First-principles data

## BaPbHf2O6 (P4/mmm, no. 123), ε_biax = +2.25% in the (110) plane
MACE-MPA-0 (machine-learned potential) results
V/N: 15 Å3/atom

## GaAlAsP (Cm), +1.5% uniaxial strain along [100]
r2SCAN results
V/N: 22 Å3/atom

## PtNiGeSi (Pm, no. 6)
optB88-vdW results
V/N: 15 Å3/atom

## rock-salt SnS (Fm-3m)
LDA results
V/N: 23 Å3/atom
observed: volume = 24.39 Å³/atom (diffraction)